We ran DFT-r2SCAN on Sc4Li2AlGa3 (Amm2) and found that its mean atomic volume is 19 Å³ per atom. When tetragonal magnesium monosulfide (P4$_2$/mnm) is calculated with DFT-HSE06, the mean atomic volume is 24 Å³ per atom. Experiment gives MgS (Fm-3m) a volume of 17.61 Å³/atom (diffraction). We ran DFT-HSE06 on MgZn4S4Se (Imm2) and found that its mean atomic volume is 21 Å³ per atom. When ZnSbI (Cmcm) is calculated with rVV10, the mean atomic volume is 35 Å³ per atom.